orthorhombic samarium chromite (space group Pnma, #62) / r²SCAN+rVV10 / a-axis lattice constant: 5.505 Å / unit cell dimension b: 7.617 Å / unit-cell edge length c: 5.330 Å [experimental value: a = 3.812 Å (perovskite, cubic or pseudocubic cell, on the paper's own axes)]
xenotime YPO4 (space group I41/amd) / revPBE / a-axis lattice constant: 7.045 Å / unit-cell edge length c: 6.074 Å [experimental value: a = 6.878, c = 6.036 Å (diffraction)]
L21 Cu₂NiSn / PBE+D3 / a-axis lattice constant: 5.986 Å [experimental value: a = 5.92 Å (Cu2AlMn type (L21))]
monoclinic Ba₂ClCsS₄Sn (space group P2₁/c, #14) / r²SCAN+D4 / a-axis lattice constant: 10.005 Å / unit cell dimension b: 8.862 Å / unit-cell edge length c: 12.604 Å / lattice parameter β: 90.81 degrees
hexagonal sodium antimonide / DFT (PBE) / a-axis lattice constant: 5.370 Å / unit-cell edge length c: 9.552 Å [experimental value: a = 5.366 Å]
L12 AlZr₃ / MS2 / a-axis lattice constant: 4.362 Å [experimental value: a = 4.381 Å (L1_2)]
fcc platinum / AM05 / a-axis lattice constant: 3.908 Å [experimental value: a = 3.92 Å (cubic)]
scheelite-type calcium tungstate / BEEF-vdW / a-axis lattice constant: 5.331 Å / unit-cell edge length c: 11.627 Å [experimental value: a = 5.24, c = 11.35 Å (scheelite, powder, XRD)]
orthorhombic Ga₂GeNa₂S₆ (space group Fdd2, #43) / r²SCAN-L / a-axis lattice constant: 12.604 Å / unit cell dimension b: 22.616 Å / unit-cell edge length c: 7.270 Å [experimental value: a = 12.405, b = 22.73, c = 7.274 Å (293 K, diffraction, on the paper's own axes)]
C11b molybdenum disilicide / r²SCANh / a-axis lattice constant: 3.193 Å / unit-cell edge length c: 7.796 Å [experimental value: a = 3.203, c = 7.887 Å (MoSi2 type)]
magnesium metasilicate ilmenite / SCAN / a-axis lattice constant: 4.722 Å / unit-cell edge length c: 13.510 Å [experimental value: a = 4.722, c = 13.56 Å (ilmenite, hexagonal setting, powder X-ray diffraction)]
α-Mg3Bi2 (space group P-3m1) / OFR2 / a-axis lattice constant: 4.623 Å / unit-cell edge length c: 7.328 Å [experimental value: a = 4.666, c = 7.401 Å (D5_2 (La2O3 type))]
CsCl-type AgLa / SCAN / a-axis lattice constant: 3.799 Å [experimental value: a = 3.814 Å (CsCl type, polycrystal, 298 K, X-ray diffraction)]
rock-salt barium selenide / r²SCAN+D4 / a-axis lattice constant: 6.627 Å [experimental value: a = 6.59 Å (rock salt)]
cubic Ga₄Mn (space group Im-3m, #229) / revPBE+D3 / a-axis lattice constant: 5.526 Å [experimental value: a = 5.596 Å (cubic PtHg4 type, 300 K, powder X-ray diffraction)]
hcp titanium / B3LYP / a-axis lattice constant: 2.939 Å / unit-cell edge length c: 4.656 Å [experimental value: a = 2.95, c = 4.686 Å]